DFT results

Task: estimate the DFT-PBEsol result for titanium at the nickel position in Ni2In3 in P-3m1 (substituted fraction x = 1/12).
Answer: density of states within about 0.4 eV of the Fermi level 0.430 states/eV per atom

Task: estimate the SOGGA result for Bi substituting for Ge in Y4SiGeS2 in I-4m2 (1 in 4).
Answer: density of states within about 0.4 eV of the Fermi level 0.215 states/eV per atom

Task: estimate the DFT-PBEsol result for PtNiGe in P4/nmm.
Answer: density of states within about 0.4 eV of the Fermi level 0.230 states/eV per atom

Task: estimate the HSE12 result for a neutral zirconium self-interstitial in HfZrTiTe6 in P3m1 (simulation box of 36 atoms).
Answer: density of states within about 0.4 eV of the Fermi level 0.284 states/eV per atom

Q: What does r²SCAN+SOC give for NbMo7 in R-3m?
A: The density of states within about 0.4 eV of the Fermi level is 0.509 states/eV per atom.

Task: estimate the DFT-HSE06 result for La2AgAl7 in P-4m2.
Answer: density of states within about 0.4 eV of the Fermi level 0.280 states/eV per atom

Task: estimate the HISS result for TiMo3STe7 in Pm.
Answer: density of states within about 0.4 eV of the Fermi level 0.284 states/eV per atom

Task: estimate the DFT-r2SCAN result for a neutral scandium vacancy in ScPt2Ag in I4/mmm (simulation box of 32 atoms).
Answer: density of states within about 0.4 eV of the Fermi level 0.341 states/eV per atom

Task: estimate the DFT-PBEsol result for a neutral silver vacancy (14-fold site) in SrAg9Zn3 in P-1 (simulation box of 26 atoms).
Answer: density of states within about 0.4 eV of the Fermi level 0.336 states/eV per atom

Q: What does DFT-r2SCAN give for HfWN2 in P-6?
A: The density of states within about 0.4 eV of the Fermi level is 0.155 states/eV per atom.

Q: What does vdW-DF2 give for Sr10Bi4O3 in I4/mmm?
A: The density of states within about 0.4 eV of the Fermi level is 0.476 states/eV per atom.

Task: estimate the r²SCAN+SOC result for dinickel germanide in P63/mmc.
Answer: density of states within about 0.4 eV of the Fermi level 0.557 states/eV per atom

Q: What does r²SCAN+SOC give for indium at the gold position (site 1 of 2) in Ba8RhAu4 in R-3m (substituted fraction x = 1/8)?
A: The density of states within about 0.4 eV of the Fermi level is 0.794 states/eV per atom.

Task: estimate the TM result for Zr2MoGe2 in P4/mbm.
Answer: density of states within about 0.4 eV of the Fermi level 0.374 states/eV per atom

Q: What does DFT (LDA) give for a neutral boron vacancy in neptunium diboride in P6/mmm (simulation box of 24 atoms)?
A: The density of states within about 0.4 eV of the Fermi level is 1.192 states/eV per atom, the net spin moment of the cell is 0.002 μB and the largest spin moment on one atom is 1.192 μB.

Task: estimate the DFT-PBEsol result for Zr3Nb3Pt2 in R32.
Answer: density of states within about 0.4 eV of the Fermi level 0.796 states/eV per atom

Q: What does DFT-PBEsol give for Ni4GeSi3 in Pmn21?
A: The density of states within about 0.4 eV of the Fermi level is 0.285 states/eV per atom.

Task: estimate the DFT-HSE06 result for erbium at the titanium position in Ti2InN MAX phase (substituted fraction x = 1/16).
Answer: density of states within about 0.4 eV of the Fermi level 0.427 states/eV per atom, spin polarisation near the Fermi level -15.71 %, net spin moment of the cell 1.311 μB and largest spin moment on one atom 2.518 μB

Task: estimate the BLYP result for rhodium at the aluminum position in tetragonal Pt3Al in P4/mbm (substituted fraction x = 1/8).
Answer: density of states within about 0.4 eV of the Fermi level 0.811 states/eV per atom

Q: What does DFT-HSE06 give for SrMg4Y3 in P4/mmm?
A: The density of states within about 0.4 eV of the Fermi level is 0.788 states/eV per atom.

Q: What does DFT-r2SCAN give for chlorine at the selenium position in Co2AuSe4 in I41/amd (substituted fraction x = 1/16)?
A: The density of states within about 0.4 eV of the Fermi level is 0.370 states/eV per atom.

Q: What does DFT-r2SCAN give for oxygen at the carbon position (next to 6 Nb) in TiNb5C2N4 in P1 (substituted fraction x = 1/8)?
A: The density of states within about 0.4 eV of the Fermi level is 0.368 states/eV per atom.

When Fe3Si (Fm-3m) is measured, the ordered moment is 2.2 μB (for Fe).
Q: What does DFT-r2SCAN give for gupeiite (triiron silicide)?
A: The density of states within about 0.4 eV of the Fermi level is 0.676 states/eV per atom, the spin polarisation near the Fermi level is -46.57 % and the largest spin moment on one atom is 2.713 μB.

Q: What does DFT-r2SCAN give for Sc2Pd2Sn in P4/mbm?
A: The density of states within about 0.4 eV of the Fermi level is 0.481 states/eV per atom.